Measurements on Si0.5Ge0.5 (diamond-type random alloy, Fd-3m) find a highest zone-centre phonon of 490 cm⁻¹ (film, 300 K, Raman scattering).
Q: What does DFT (LDA) give for 2H-Si0.5Ge0.5 (shear strain of +1.2% between the [11-20] and [0001] directions) (remark: without LO-TO splitting)?
A: The top zone-centre optical mode is 414 cm^-1.

Q: What does PET-OMAD-S (machine-learned potential) give for KLiS (space group P4/nmm)?
A: The mean atomic volume is 21.0 Å3/atom.

Q: What does SevenNet-l3i5+D3(BJ) (machine-learned potential) give for Mg2Hg2Se3Te (space group P3m1) (+2% biaxial strain in the (0001) plane, other dimensions held) (remark: without LO-TO splitting)?
A: The top zone-centre optical mode is 276 cm^-1.

Q: What does hybrid DFT (HSE06) give for AlAg2BS4 (space group I-4, #82)?
A: The calculated minimum direct band gap is 3.424 eV.

Q: What does SevenNet-l3i5 (machine-learned potential) give for Sr4SeTe3 (space group Cmmm)?
A: The mean atomic volume is 36.3 Å3/atom.

Q: What does SevenNet-l3i5 (machine-learned potential) give for ZnNaAsO4 (space group I-4, #82) (+1% strain applied along the [100] axis)?
A: The E_strained − E_unstrained is 0.174 meV atom⁻¹ and the uniaxial tensile stress (negative in compression) is 0.370 GPa.

Q: What does DFT (LDA) give for AlCuPt2 (space group Pmmm, #47)?
A: The mean atomic volume is 13.3 Å3/atom.

In experiments on NbN (Fm-3m), the band gap is 0 eV (δ, cubic, a metal, no gap).
Q: What does LAK give for NbN (space group Fm-3m, #225)?
A: The calculated energy band gap is 0.00 eV.

Task: estimate the HSE12s result for AlLiIrZr (space group F-43m, #216).
Answer: mean atomic volume 15.4 Å3/atom

Task: estimate the DFT (r2SCAN) result for ordered HgS0.25Se0.5Te0.25 (space group R3m, #160) (remark: without LO-TO splitting).
Answer: top zone-centre optical mode 241 cm^-1

Q: What does HLE16 give for Ag2SrS2 (space group P-3m1, #164)?
A: The me* is 0.29 m_e.

Q: What does DFT-PBEsol give for NbTaHfC3 (space group P3m1, #156) (biaxial ε∥ = +1.2%, (11-20) plane)?
A: The total EPC strength λ is 0.602 and the electron mean free path at 300 K is 5.450 nm.

Task: estimate the DFT (LDA) result for NbAlBa2O6 (space group P4/mmm, #123) (remark: doubtful: it includes the strain energy of another functional's geometry).
Answer: ΔHf -3.52 eV/atom

Q: What does optB88-vdW give for K2LuGaO4 (space group P2/m)?
A: The me* is 0.32 m_e.

Task: estimate the HSE12s result for Hf2N (space group P-3m1) (remark: without LO-TO splitting).
Answer: top zone-centre optical mode 517 cm^-1

Task: estimate the PET-OMAD-S (machine-learned potential) result for ordered AlAs0.8Sb0.2 (space group Imm2, #44).
Answer: lowest ω_opt(Γ) (< 0 if imaginary) 61.40 cm^-1, average κL at 300 K 32.63 W/m-K and average lattice thermal conductivity of the isotopically pure crystal at 300 K 32.89 W/m-K